Simulation summary

- AuNi₃ in R3̄m: EAM (force field) lowest q = 0 optical phonon frequency ν_opt (minus sign if imaginary) 55.11 cm⁻¹
- InN₆Sc₅ in P2/m: DFT (PBE) (remark: doubtful) mean electronic dielectric constant ε∞ 10.35, long-wavelength refractive index n∞ averaged over polarisation directions 3.217
- MgSb₂Sn in Ima2: DFT (PBE) formation energy -0.05 eV atom⁻¹
- Ag2AlGaSe4 in I-42m: r2SCAN meta-GGA (remark: doubtful: it includes the strain energy of another functional's geometry) total-energy difference E − E(ordered I4̄) 35.95 meV per atom
- rock-salt HRb in Fm3̄m, (001) in-plane biaxial strain of +1.5%, no out-of-plane cell relaxation: DFT (PBEsol) lowest q = 0 optical phonon frequency ν_opt (minus sign if imaginary) 396.4 cm⁻¹
- ordered Hf₀.₅Ti₀.₅SiO₄ in I4̄m2: DFT (PBE) hole conductivity effective mass (directional harmonic mean) 2.263 m_0
- Cl₂Mg, two-dimensional crystal: DFT-LDA valence band maximum below the vacuum level 8.33 eV
- Bi₂CaMg₂ in P3̄m1, +3% axial strain along [0001] at fixed cross-section: PET-MAD-S 1.6 (machine-learned potential) E_strained − E_unstrained 5.154 meV per atom, uniaxial stress (tension positive) 1.776 GPa
- CdI2-type HfSe₂, +1.6% axial strain along [112̄0] at fixed cross-section: PBE+D3(BJ) (remark: without LO-TO splitting) highest-frequency Γ mode without LO–TO splitting 215 cm⁻¹
- ordered Mg₀.₂₅Zn₀.₇₅O in P3m1, (112̄0) in-plane biaxial strain of +2.4%, no out-of-plane cell relaxation: optB88-vdW E_strained − E_unstrained 11.93 meV per atom, mean in-plane stress (negative in compression) 6.079 GPa
- C₂Ge₂Hf₅Sn in R3m: r2SCAN meta-GGA cell volume per atom 20.4 Å3/atom
- CN₄Nb₄Ti in R3m, under an applied pressure of 5 GPa: DFT (PBE) theoretical bandgap 0.00 eV
- GeN₂Zn in P6̄m2, fixed ZnSiN₂ cell: r2SCAN+D3(BJ) density of states within about 0.2 eV of the Fermi energy 0.256 states/eV per atom, mean magnitude of the group velocity on the Fermi surface 4.505 10⁵ m/s
- hexagonal InN: SevenNet-0 (machine-learned potential) (remark: without LO-TO splitting) highest-frequency Γ mode without LO–TO splitting 532 cm⁻¹; vs experimental value: InN (F-43m): highest zone-centre phonon = 457 cm⁻¹ (film, Raman scattering)
- tetragonal gamma-AlLiO₂, (001) in-plane biaxial strain of +0.5%: DFT (PBE) CBM effective mass 0.47 m_0
- FePV in F4̄3m: SCAN cell volume per atom 12.4 Å3/atom
- O₂Sn in P6₂22: r2SCAN meta-GGA (remark: doubtful) hole conductivity effective mass (directional harmonic mean) 6.293 m_0
- ordered In₀.₇₅Ga₀.₂₅Se in P3m1, (0001) in-plane biaxial strain of +1%: HSE06@PBE theoretical bandgap 0.73 eV
- TiO2 in P6222, +2% biaxial strain in the (10-10) plane, other dimensions held: GFN1-xTB (tight binding) (remark: doubtful) hole conductivity effective mass (directional harmonic mean) 2.703 m_0; vs experimental value: unstrained TiO2 (anatase, I41/amd): hole mass = 0.8 m_e
- MoSSe, sheet: HSE06@PBE theoretical direct gap Eg,dir 2.272 eV
- LiNbO₂ in P6₃/mmc: WC (remark: without LO-TO splitting) highest-frequency Γ mode without LO–TO splitting 703 cm⁻¹
- Al2PAs in R3m: DFT (PBEsol) total (electronic + ionic) dielectric constant 11.0
- NiPtRu₂ in P3m1: PW91 (remark: doubtful: it includes the strain energy of another functional's geometry) formation energy 0.03 eV atom⁻¹
- ClHLi₂O in Pnma, (001) in-plane biaxial strain of +1.2%: PET-OMAD-S (machine-learned potential) E_strained − E_unstrained 0.505 meV per atom, mean in-plane stress (negative in compression) 0.414 GPa